Tl4O(CO3) [Pc] was studied in r²SCAN+rVV10, where its mean atomic volume equals 20 Å^3/atom.

Within r²SCAN, trigonal Zn3In2O4 [No. 164] is found to have a mean atomic volume of 14 Å^3/atom.

orthorhombic CaTiRhAgBi3 [No. 25] was studied in r²SCAN, where its mean atomic volume equals 24 Å^3/atom.

Sc4B3Bi [P3] was studied in r²SCAN, where its mean atomic volume equals 17 Å^3/atom.

Within r²SCAN, hexagonal LaGa3O6 [No. 194] is found to have a mean atomic volume of 15 Å^3/atom.

Within r²SCAN, ScAl35N36 [P3m1] is found to have a mean atomic volume of 10 Å^3/atom.

Within r²SCAN, MoGa2Si [P4/nmm] is found to have a mean atomic volume of 15 Å^3/atom.

orthorhombic CrTiF7 [No. 20] was studied in r²SCAN+U+rVV10, where its mean atomic volume equals 12 Å^3/atom.

Within r²SCAN+rVV10, GeSb2Se5 [Pbam] is found to have a mean atomic volume of 25 Å^3/atom.

monoclinic Hf2WO7 [No. 4] was studied in r²SCAN+rVV10, where its mean atomic volume equals 12 Å^3/atom.

Within r²SCAN, h-BN-type zinc oxide [No. 194] is found to have a mean atomic volume of 11 Å^3/atom. When ZnO (P63mc) is measured, the volume is 11.80 Å³/atom (diffraction).

tetragonal Pd2Si (palladium silicide) [No. 139] was studied in r²SCAN, where its mean atomic volume equals 15 Å^3/atom. In experiments on Pd2Si (P-62m), the volume is 13.94 Å³/atom (diffraction).

monoclinic Co4Ni [No. 11] was studied in r²SCAN, where its mean atomic volume equals 11 Å^3/atom.

Within r²SCAN, tetragonal Cs2InGaO4 [No. 82] is found to have a mean atomic volume of 19 Å^3/atom.

Within GGA-PBEsol, hexagonal ScVGe [No. 189] is found to have a mean atomic volume of 17 Å^3/atom.

trigonal BaMgVF6 [No. 149] was studied in r²SCAN+U, where its mean atomic volume equals 16 Å^3/atom.

Within r²SCAN, rhombohedral CaIn2TiO6 [No. 146] (spin-paired calculation) is found to have a mean atomic volume of 12 Å^3/atom.

Within r²SCAN+rVV10, cubic Li5AgHg3Sb4 [No. 215] is found to have a mean atomic volume of 22 Å^3/atom.

Within r²SCAN+U, NaCu3Mg2Ru2O12 [Pn-3] is found to have a mean atomic volume of 10 Å^3/atom.

monoclinic NbRuSe4 [No. 10] was studied in r²SCAN+rVV10, where its mean atomic volume equals 21 Å^3/atom.

ZnNiRuO4 [P4122] was studied in r²SCAN+U, where its mean atomic volume equals 11 Å^3/atom.

Within r²SCAN+rVV10, monoclinic CrZrSe3F [No. 12] is found to have a mean atomic volume of 20 Å^3/atom.

monoclinic NiIn2O5 [No. 15] was studied in r²SCAN+U, where its mean atomic volume equals 11 Å^3/atom.

CrNb21O17 [P4/mmm] was studied in r²SCAN, where its mean atomic volume equals 13 Å^3/atom.